DFT results

SrCoGaO6 [P312] / r2SCAN (remark: doubtful: two programs disagree under PBEsol) / magnetization M: 0.44 μB per atom
Hg2GeSiP4 [I-4] / PET-OMAD-S+D3(BJ) (machine-learned potential) / B0: 86 GPa
anatase TiO2 / PBEsol / average volume per atom: 11.3 Å3/atom [experiment: volume 11.36 Å³/atom (diffraction)]
Sr3MgO4 [Pm-3m] / HSE06 / ρ_calc: 4.676 g/cm3 / mean nearest-neighbor separation: 2.498 Å / lattice parameter a: 4.996 Å / average nearest-neighbor distance at the 6-coordinate Mg site: 2.498 Å
Pb5Se2I6 [C2/m], on the lattice of Pb5S2I6 / r²SCAN+rVV10 (remark: doubtful) / reciprocal of the direction-averaged inverse hole effective mass: 0.660 m₀
Ag2Ge3 [P63/mmc] / PET-OMAD-S (machine-learned potential) (remark: without LO-TO splitting) / ω_max(Γ): 194 cm^-1
ScZrRuIn [P4mm] / r2SCAN / lattice parameter a: 3.249 Å / cell length c: 7.409 Å / ρ_calc: 7.474 g/cm3 / mean nearest-neighbor separation: 2.867 Å
Pt2Pb3 [P-3m1] / LDA / B0: 90 GPa
WSTe [P63mc] / GW (G0W0@PBE) / computed lowest direct bandgap: 1.960 eV
Ca2CrNbO6 [C2/m] / PBEsol / average volume per atom: 11.3 Å3/atom
TiTaCo3Ir [R3m] / r2SCAN (remark: doubtful) / average volume per atom: 13.5 Å3/atom
Pd2AuSn [P4/mmm] / PET-OMat-S (machine-learned potential) (remark: without LO-TO splitting) / ω_max(Γ): 158 cm^-1
Pt6In8Si [R-3] / HSE06 / computed energy band gap: 0.00 eV
WCo2Ni [P4/mmm] / LDA (remark: doubtful: the average over energy may be far from the value at the Fermi level itself, and can even change the other way) / density of states within about 0.2 eV of the Fermi energy: 0.489 states/eV per atom
CdIn4P4S [R3m], +2% biaxial strain in the (0001) plane / r2SCAN / average volume per atom: 26.4 Å3/atom
Co2Cu2In2BiSb [P1], P1 order with 50% unlike pairs / optPBE-vdW / computed energy band gap: 0.00 eV